Simulation summary

When calcite-type InBO3 (under uniaxial strain of +1% in the [1-100] direction) is calculated with HSE06@PBE, the calculated band gap is 4.58 eV. Measurements on unstrained InBO3 (calcite type, R-3c) find a band gap of 5.3 eV (powder). We ran hybrid DFT (HSE06) on Hg3SSe2 (P3m1) (under uniaxial strain of +1% in the [0001] direction) and found that its calculated band gap is 0.00 eV. We ran DFT (PBEsol) on PdIn5 (P4/mmm) (-1.5% uniaxial strain along [110]) and found that its calculated band gap is 0.00 eV. We ran hybrid DFT (HSE06) on Mn2FeCoN4 (I-4) and found that its calculated band gap is 0.00 eV. When a sheet of AgF (-1% biaxial strain in its plane) is calculated with hybrid DFT (HSE06), the calculated band gap is 1.56 eV. We ran LDA (VWN) on Zn2InSb2 (I4/mmm) (+2.4% biaxial strain in the (110) plane, other dimensions held) and found that its calculated band gap is 0.00 eV. We ran HSE03 on ordered HfGa0.5Al1.5 (R-3m) and found that its calculated band gap is 0.00 eV. When Rh2Pt7 (Fmmm) (with the lattice vectors of Co2Pt7) is calculated with DFT (LDA), the calculated band gap is 0.00 eV. We ran hybrid DFT (HSE06) on ScHfNO2 (I212121) (+1% biaxial strain in the (001) plane) and found that its calculated band gap is 3.52 eV. When MgPbSn2Te4 (P2/m) is calculated with GW (G0W0 from r2SCAN), the calculated band gap is 0.39 eV. We ran DFT (r2SCAN) on TlSbF6 (R-3) and found that its calculated band gap is 4.74 eV. When Ba4As2S (Fd-3m) is calculated with hybrid DFT (HSE06), the calculated band gap is 1.53 eV. We ran DD-r2SCANH on BiSeBr (P63mc) and found that its calculated band gap is 2.18 eV. Measurements on BiSeBr (Pnma) find an optical gap of 1.54 eV (light polarised E perpendicular to c). We ran hybrid DFT (HSE06) on monoclinic Cu2SiS3 (Cc) (at 5 GPa) and found that its calculated band gap is 2.67 eV. When Cu2SiS3 (Cc) at ambient pressure is measured, the band gap is 2.56 eV (powder). We ran DFT (PBEsol) on Hf6MnAsP (P-6) (spins antiparallel between neighbouring (10-10) planes) and found that its calculated band gap is 0.00 eV. When Ag2CuSn9 (C2/m) (with the lattice vectors of Ag2CuIn9) is calculated with WC, the calculated band gap is 0.00 eV.